{"formula": "ordered LiIn0.5Al0.5Se0.5S1.5", "sg": "P1", "case": "-0.8% (001) biaxial strain", "xc": "hybrid DFT (HSE06)", "remark": "without LO-TO splitting", "highest optical phonon frequency at Γ [cm-1]": 432}
{"formula": "manganese hexafluorozirconate", "sg": "R-3", "xc": "DFT (LDA)", "remark": "doubtful", "harmonic average of the effective mass of holes over crystal directions [m₀]": 1.848}
{"formula": "Cd2PbRb2Te4", "sg": "C2/m", "xc": "HISS", "calculated electronic band gap [eV]": 2.04}
{"formula": "Ga2BiLaO6", "sg": "Imm2", "xc": "DFT-PBEsol", "lowest optical-branch frequency at the BZ center (negative for an imaginary mode) [cm-1]": 32.01, "ε∞ (isotropic average)": 5.929, "isotropically averaged refractive index n(λ → ∞)": 2.435}
{"formula": "WVTaSi6", "sg": "Fmm2", "xc": "PBEsol+DMFT", "largest long-lived d-shell local moment in the paramagnetic state [μB]": 0.140, "largest instantaneous d-shell magnetic moment [μB]": 1.834, "quasi-particle mass in units of the bare band mass": 1.099}
{"formula": "Ni2RhCa2", "sg": "Immm", "xc": "DFT (r2SCAN)", "electron-phonon resistivity at 300 K [micro-ohm cm]": 13.8}
{"formula": "AgLaMgP2", "sg": "P3m1", "xc": "DFT-PBEsol", "harmonic average of the effective mass of holes over crystal directions [m₀]": 0.349, "Hill shear modulus [GPa]": 45.85, "Young's modulus E in the Hill approximation [GPa]": 115.5, "single-crystal elastic constant C11 [GPa]": 149.3, "single-crystal elastic constant C12 [GPa]": 45.74}
{"formula": "Cd3AgLa2", "sg": "P-6m2", "xc": "HISS+SOC", "calculated electronic band gap [eV]": 0.00}
{"formula": "1T-platinum(IV) sulfide", "lab value": "band gap 0.95 eV (layer-type structure)", "xc": "rVV10", "calculated electronic band gap [eV]": 0.32}
{"formula": "B2 ZnMn", "sg": "Pm-3m", "case": "using the MnAl cell parameters", "xc": "DFT (r2SCAN)", "mean nearest-neighbor separation [Å]": 2.621, "⟨dNN⟩ (Zn site, 8-fold coordination) [Å]": 2.621}
{"formula": "NbW3C4", "sg": "P-6m2", "xc": "PET-OMat-S (machine-learned potential)", "enthalpy of formation [eV per atom]": -0.20}
{"formula": "Au2La2S5O", "sg": "P1", "xc": "DFT (r2SCAN)", "enthalpy of formation [eV per atom]": -1.38}
{"formula": "ordered La2Ga2Se0.5S0.5", "sg": "C2/m", "xc": "hybrid DFT (HSE06)", "density of states within about 0.2 eV of the Fermi energy [states/eV per atom]": 0.276}
{"formula": "ZrCa6Se8", "sg": "Fm-3m", "case": "-2.25% (001) biaxial strain", "xc": "hybrid DFT (HSE06)", "volume per atom [Å³ per atom]": 26.4}
{"formula": "Y4Te3Se2S2", "sg": "C2", "xc": "DFT (r2SCAN)", "conduction-band effective mass [m₀]": 0.47}
{"formula": "Cd5OTe4", "sg": "I-4m2", "xc": "SevenNet-l3i5 (machine-learned potential)", "volume per atom [Å³ per atom]": 31.4}
{"formula": "Zn4MgSr", "sg": "P6/mmm", "xc": "r2SCAN+SOC", "density of states within about 0.2 eV of the Fermi energy [states/eV per atom]": 0.351}
{"formula": "La6SbAs2Te3", "sg": "C2/m", "xc": "hybrid DFT (HSE06)", "enthalpy of formation [eV per atom]": -1.78}
{"formula": "Lu2Ti2O7", "sg": "C2/m", "case": "+1.5% uniaxial strain along [001]", "xc": "PET-OMat-S (machine-learned potential)", "remark": "without LO-TO splitting", "highest optical phonon frequency at Γ [cm-1]": 828}
{"formula": "AlAu2", "sg": "P-62m", "xc": "HISS", "volume per atom [Å³ per atom]": 16.4}
{"formula": "strontia", "sg": "P6_3/mmc", "xc": "WC", "remark": "doubtful: it includes the strain energy of another functional's geometry", "energy relative to the rock-salt phase [meV/atom]": 75.72}
{"formula": "InAl4P3As2", "sg": "Imm2", "xc": "rSCAN", "harmonic average of the effective mass of holes over crystal directions [m₀]": 0.321}
{"formula": "PdCoSi", "sg": "F-43m", "xc": "PET-OMat-S (machine-learned potential)", "enthalpy of formation [eV per atom]": -0.40}
{"formula": "cubic caesium cadmium chloride", "lab value": "CsCdCl3 (P63/mmc): optical gap 4.75 eV (optical absorption)", "xc": "MN12-SX", "calculated Eg^dir [eV]": 4.053}